First-principles data

Compound; Symmetry; Case; measured; Functional; Remark; Result
Ag1 Ni2 Sn2; P3m1, No. 156; -; -; PET-OMat-S (machine-learned potential); -; mean atomic volume 17.4 Å3/atom
Cs2 F4 O2 Os1; C2/m, No. 12; [001] axis strained uniaxially by +1.2%; -; DFT-r2SCAN; -; "energy difference ΔE with respect to the unstrained lattice 0.194 meV atom⁻¹; uniaxial stress σ (positive in tension) 0.270 GPa"
Al2 Nb1 Ti2; Amm2, No. 38; -; -; DFT-r2SCAN; -; mean atomic volume 16.6 Å3/atom
O6 Se1 Sn1 Zn1; P312, No. 149; -; -; v2-sregTM; -; calculated smallest direct gap 1.477 eV
Mg2SnSiN4; I-42m; -4.5% uniaxial strain along [100]; -; DFT-r2SCAN; -; mean atomic volume 11.9 Å3/atom
Cu1 P1 S1; Pnma, No. 62; -; -; PET-OMAD-S (machine-learned potential); -; mean atomic volume 16.9 Å3/atom
Ag1 Cu1 Hg1 Sn1 Te4; I4̄, No. 82; 8 GPa; -; PET-OMAD-S (machine-learned potential); without LO-TO splitting; highest optical phonon frequency at Γ 241 cm⁻¹
Al1 I1 O6 Ra1; P312, No. 149; -; -; r²SCAN+D4; -; electron effective mass 0.54 m_e
Zr7Mo; P4/mmm; -; -; DFT-HSE06; -; DOS near E_F (about ±0.2 eV) 1.220 states/eV per atom
Hf1 Pb2; Cmcm, No. 63; -; -; DFT (LDA); -; calculated band gap 0.00 eV
wurtzite CdTe; -; 2 GPa; CdTe (F-43m) at ambient pressure: highest zone-centre phonon = 141 cm⁻¹ (Raman scattering); DFT-PBEsol; without LO-TO splitting; highest optical phonon frequency at Γ 156 cm⁻¹
Al1 Cu2 In1 Te4; I4̄, No. 82; -; -; DFT-HSE06; -; "calculated smallest direct gap 1.505 eV; harmonic mean of the directional hole effective masses 0.236 m_e"
Mn1 Ru1 Zn4; P4/mmm, No. 123; -; -; DFT-r2SCAN; doubtful: it relaxed to a cell whose proportions differ from the given one's by over 8%; frequency of the lowest Γ-point optical mode (negative values denote imaginary frequencies) 100.4 cm⁻¹
Ca1 Mn4 P4 Sr1; Cmmm, No. 65; -; -; DFT-HSE06; -; calculated band gap 0.00 eV
Cu1 O3 V1; Cmcm, No. 63; -; -; DFT-PBEsol; without LO-TO splitting; highest optical phonon frequency at Γ 985 cm⁻¹
Mg5 Se4 Te1; R3m, No. 160; -; -; AM05; -; electron effective mass 0.19 m_e